First-principles data

| Formula | Symmetry | Case | Functional | Remark | Highest Γ-point phonon frequency [cm-1] | observed |
|---|---|---|---|---|---|---|
| AgCsMgTe2 | Cmme, No. 67 | - | DFT (PBEsol) | without LO-TO splitting | 286 | - |
| Ag2BaSe4Si | I-42m, No. 121 | +1.5% biaxial strain in the (001) plane, other dimensions held | HISS | without LO-TO splitting | 424 | - |
| Ag2Ba2S2Se | C2/m, No. 12 | - | DFT (PBEsol) | without LO-TO splitting | 249 | - |
| P2ReV | P-3m1, No. 164 | - | HSE06 hybrid DFT | without LO-TO splitting | 475 | - |
| TiN | P-62m | on the lattice of TiO | HISS | without LO-TO splitting | 824 | - |
| InGa2AlO6 | R-3 | +0.75% biaxial strain in the (0001) plane | DFT (PBEsol) | without LO-TO splitting | 663 | - |
| Mn2PdTi3 | P4/mmm, No. 123 | on the lattice of Hf3Mn2Pd | r2SCAN meta-GGA | without LO-TO splitting | 305 | - |
| Cd5HgSe4Te2 | P3m1 | - | r2SCAN meta-GGA | without LO-TO splitting | 193 | - |
| Mg3Hf3NiPd5 | Cmm2 | at 8 GPa | r2SCAN meta-GGA | without LO-TO splitting | 305 | - |
| B2 rhodium aluminide | Pm-3m, No. 221 | -2% biaxial strain in the (110) plane | CHGNet 0.3.0 (machine-learned potential) | without LO-TO splitting | 212 | - |
| Bi2CsF7 | Cmmm, No. 65 | +1.5% uniaxial strain along [001] | r2SCAN meta-GGA | without LO-TO splitting | 454 | - |
| SSe5Zr3 | P3m1, No. 156 | at 2 GPa | rVV10 | without LO-TO splitting | 305 | - |
| Sn3S3Se2Te | R3 | - | r2SCAN+D3(BJ) | without LO-TO splitting | 308 | - |
| ordered Ni2Ge0.5Si0.5 | P4/mmm, No. 123 | - | r2SCAN meta-GGA | without LO-TO splitting | 422 | - |
| BiSSb3Te5 | Pm, No. 6 | +2.4% uniaxial strain along [001], other dimensions held | r2SCAN+D3(BJ) | without LO-TO splitting | 185 | - |
| delafossite PdCoO2 | R-3m | +1.5% uniaxial strain along [0001], other dimensions held | PET-OMat-S (machine-learned potential) | without LO-TO splitting | 655 | unstrained PdCoO2 (delafossite, R-3m): highest zone-centre phonon = 730 cm⁻¹ (single crystal) |
| As3Cu2SbSn2 | C2, No. 5 | - | DFT (PBEsol) | without LO-TO splitting | 255 | - |
| O6SnTi2 | Ima2, No. 46 | - | DFT (PBEsol) | without LO-TO splitting | 952 | - |
| La2TeTi | R-3m, No. 166 | on the lattice of La2IrTe | PET-OMat-S (machine-learned potential) | without LO-TO splitting | 177 | - |
| TiZnZr2 | P42/mmc, No. 131 | - | DFT (PBEsol) | without LO-TO splitting | 265 | - |
| ordered MgSe0.75Te0.25 | Cm, No. 8 | - | DFT (PBEsol) | without LO-TO splitting | 303 | - |
| B4InScZr2 | Cmmm, No. 65 | - | HSE06 hybrid DFT | without LO-TO splitting | 514 | - |
| C15 Cr2Nb | Fd-3m, No. 227 | - | PET-OMat-S (machine-learned potential) | without LO-TO splitting | 391 | - |
| YCuMnGe2 | I-4m2 | +1.5% uniaxial strain along [110] | DFT (PBEsol) | without LO-TO splitting | 270 | - |